Within DFT-LDA, Mn1 Ru2 Sc2 Sn1 (P-3m1, no. 164) is found to have a magnetization M of 0.45 μB/atom.
O3 Pt4 S1 (I-42m, no. 121) was studied in r²SCAN, where its volume per atom equals 14.2 A^3/atom.
Ni3 O4 Pd1 (Fmmm, no. 69) was studied in r²SCAN, where its volume per atom equals 10.4 A^3/atom.
ordered GaP0.75Sb0.25 (P3m1, no. 156) was studied in rMS-RPBEl, where its volume per atom equals 22.8 A^3/atom.
Br6 Sr1 Th1 (R-3, no. 148) (-1% equibiaxial strain in (0001)) was studied in B1WC, where its calculated lowest direct bandgap equals 5.486 eV.
MgZrRuRh (F-43m) was studied in GGA-PBEsol (remark: without LO-TO splitting), where its highest optical phonon frequency at Γ equals 307 cm-1.
Within r²SCAN, Rh1 Sn2 (I4/mcm, no. 140) is found to have a min. optical phonon freq. at Γ (imag. as negative) of 88.75 cm-1.
Within r²SCAN+D3(BJ), Ge1 Hg1 Rb2 Se4 (I-4, no. 82) is found to have an orientationally averaged electronic relative permittivity εr,∞ of 5.521 and an orientationally averaged refractive index in the long-wavelength limit of 2.350.
Mn3FeNi2 (P4/mmm) (+3% biaxial strain in the (110) plane) was studied in r²SCAN, where its magnetization M equals 2.62 μB/atom.
Co2 Ni1 Ti1 (Cmmm, no. 65) was studied in r²SCAN (remark: doubtful), where its electronic DOS in a window of about ±0.4 eV centered on the Fermi energy equals 0.516 states/eV per atom, its spin polarization near the Fermi level equals -82.32 %, its largest normal-mode wavenumber at the simulation cell's Brillouin-zone center equals 302.2 cm-1 and its largest single-site spin moment (m_max) equals 1.349 Bohr magnetons.
When unstrained AlAs (F-43m) is measured, the volume is 22.67 Å³/atom (diffraction). zinc blende aluminium arsenide (-1.5% uniaxial strain parallel to [110]) was studied in optB88-vdW, where its volume per atom equals 23.3 A^3/atom.
As1 Ca4 Cl1 S1 Se1 (I-4m2, no. 119) was studied in MACE-MPA-0 (machine-learned potential), where its G_VRH equals 30.69 GPa, its Young's modulus E in the Hill approximation equals 75.75 GPa, its largest normal-mode wavenumber at the simulation cell's Brillouin-zone center equals 211.4 cm-1, its excess enthalpy over a mechanical mixture of I4/mmm Ca4AsS2Cl and I4/mmm Ca4AsSe2Cl equals 1.743 meV per atom, its Poisson's ratio (Hill) equals 0.234 and its longitudinal wave velocity of the polycrystalline aggregate equals 5.355 km s⁻¹.
Within GGA-PBEsol, Ag1 Na1 Te1 (P6_3/mmc, no. 194) is found to have a single-crystal elastic constant C33 of 20.54 GPa, a single-crystal elastic constant C44 of 9.11 GPa, a Poisson's ratio (Hill) of 0.312, a longitudinal wave velocity of the polycrystalline aggregate of 2.967 km s⁻¹, a S-wave velocity of the polycrystalline material of 1.551 km s⁻¹ and a θD from the mean sound velocity of 175.3 K.
Within MS2, Hf2Te (I4/mmm) (on the lattice of Ti2Te) is found to have an electronic DOS in a window of about ±0.2 eV centered on the Fermi energy of 0.618 states/eV per atom and a ⟨vF⟩ of 5.611 10⁵ m/s.
Within GGA-PBEsol, Zn1 Zr1 (Pnma, no. 62) is found to have an electronic DOS in a window of about ±0.2 eV centered on the Fermi energy of 0.633 states/eV per atom.
ordered Mg0.5Cd0.5Se0.25S0.75 (P1, no. 1) was studied in GGA-PBEsol, where its min. optical phonon freq. at Γ (imag. as negative) equals 38.38 cm-1, its orientationally averaged electronic relative permittivity εr,∞ equals 5.707 and its orientationally averaged refractive index in the long-wavelength limit equals 2.389.
Experimentally, Cd1 Co3 N1 (Pm-3m) has a = 3.842 Å (diffraction). Cd1 Co3 N1 (Pm-3m, no. 221) was studied in r²SCAN, where its ρ_calc equals 9.030 g/cm^3, its mean nearest-neighbour distance equals 2.068 Å, its a-axis lattice constant equals 3.820 Å and its average Cd-site bond length (12 nearest neighbors) equals 2.701 Å.
F8 Mg1 Y2 (C2/m, no. 12) (+3% uniaxial strain parallel to [010]) was studied in r²SCAN, where its min. optical phonon freq. at Γ (imag. as negative) equals 115.8 cm-1, its orientationally averaged electronic relative permittivity εr,∞ equals 2.247 and its orientationally averaged refractive index in the long-wavelength limit equals 1.499.
Ag2 Cu3 Ta1 (P4mm, no. 99) (under 8 GPa pressure) was studied in r²SCAN, where its min. optical phonon freq. at Γ (imag. as negative) equals 80.96 cm-1.
Within r²SCAN, RbCdSbBr3Cl3 (P1) (-1.6% uniaxial strain along [100]) is found to have a calculated lowest direct bandgap of 3.460 eV.
Within HSE, ordered CsSbS0.5Te1.5 (P1, no. 1) (remark: doubtful: it includes the strain energy of another functional's geometry) is found to have a formation energy from the elements of -0.63 eV/atom.
Nb1 Zn2 (I4/mmm, no. 139) was studied in HSE03 (remark: without LO-TO splitting), where its highest optical phonon frequency at Γ equals 210 cm-1.
Cs1 F6 Hf1 Tl1 (P312, no. 149) was studied in B3PW91, where its calculated electronic band gap equals 6.86 eV.
Within MACE-MPA-0 (machine-learned potential), MgAs2O6 (C2/m) is found to have a volume per atom of 13.0 A^3/atom.